Simulation summary

KSCl5 (C2) by HSE06 -> calculated VBM–CBM gap 2.31 eV
ZrO2 (P2_1/m) by HSE06 -> calculated VBM–CBM gap 5.89 eV; vs lab value: ZrO2 (phase not stated): band gap = 5.8 eV (indirect)
Cs2Hg3Se4 (Ibam) by an optimally tuned hybrid with spin-orbit coupling -> calculated VBM–CBM gap 2.65 eV; vs lab value: band gap = 2.6 eV
Cs2PtI6 (I4mm) by HSE06 with spin-orbit coupling -> calculated VBM–CBM gap 0.57 eV; vs lab value: Cs2PtI6 (Fm-3m): band gap = 1.3 eV (powder, experimental gap)